Computed values

compound  space group  system  functional  volume [Å³ per atom]  experiment
orthorhombic Bi2Y  Cmcm  -  BLYP  33  -
LaCrO3  Pnma  spins alternating (110) planes  DFT-PBE  12  LaCrO3 (Pnma): volume 11.77 Å³/atom (diffraction)
rhombohedral InCuI4  R-3m  +3% biaxial strain in the (0001) plane  PBE+D3(BJ)  33  -
hexagonal Nb4C3Al  P63/mmc  -  PET-OMat-S (machine-learned potential)  13  -
orthorhombic Al2Mg  Cmcm  -  DFT-PBE  18  -
monoclinic ordered Sc0.8Ga0.2N  C2/m  -  DFT-r2SCAN  11  -
Cs2NaYCl6  I4/mmm  -  DFT-r2SCAN  31  Cs2NaYCl6 (Fm-3m): volume 30.97 Å³/atom (diffraction)
rhombohedral Ni2Pt3Co3  R3m  -  EAM (force field)  13  -
TiNb2N3  C2/m  +1.5% biaxial strain in the (001) plane  SevenNet-l3i5 (machine-learned potential)  11  -
Bi  P63/mmc  -  PET-MAD-S 1.6 (machine-learned potential)  31  Bi (R-3m): volume 35.38 Å³/atom (diffraction)
trigonal InBNAs  P3m1  -  AM05  15  -
trigonal V3WC4  P-3m1  -  DFT-PBEsol  9  -
tetragonal Cu2VGe  P4/mmm  -  SevenNet-l3i5 (machine-learned potential)  13  -
Sn7ZnS8  Cm  -  rev-vdW-DF2  24  -
L12 ScPd3  Pm-3m  -  r2SCAN+rVV10  16  volume 15.79 Å³/atom (diffraction)
Li2AgHF2  P-3m1  -  WC  10  -